First-principles data

crystal & symmetry & case & theory & remark & volume [Å³ per atom] & experiment \\
\hline
Sc6Se5S & P-62m & - & r²SCAN & - & 20.2 & - \\
Lu$_3$AlO & Pm$\bar{3}$m & - & r²SCAN & - & 19.1 & - \\
CsRbZn$_2$Bi$_2$ & P4mm & - & r2SCAN-L & - & 34.6 & - \\
LaPtP & I4$_1$md & - & r²SCAN & - & 21.2 & - \\
CdSe & P4$_2$/mnm & - & PBEsol & - & 29.8 & CdSe (P63mc): volume = 28.05 Å³/atom (diffraction) \\
TiSi$_3$C$_4$ & Amm2 & - & mBEEF & - & 10.9 & - \\
TeO2 & Fdd2 & at 5 GPa & PBEsol & doubtful: it relaxed to a cell whose proportions differ from the given one's by over 8% & 13.8 & TeO2 (P41212) at ambient pressure: volume = 14.66 Å³/atom (diffraction) \\
ScRhNiCd & F$\bar{4}$3m & - & PET-OMat-S (machine-learned potential) & - & 16.1 & - \\
V$_2$NbMoC$_3$ & R3m & - & r2SCAN+D3(BJ)+SOC & - & 10.7 & - \\
PtAg & Fddd & - & vdW-DF3-opt1 & - & 16.0 & - \\
Ga8PAs7 & R3m & - & PBEsol & - & 22.3 & - \\
Y4C2SSe & P-6m2 & - & HSE12 & - & 19.6 & - \\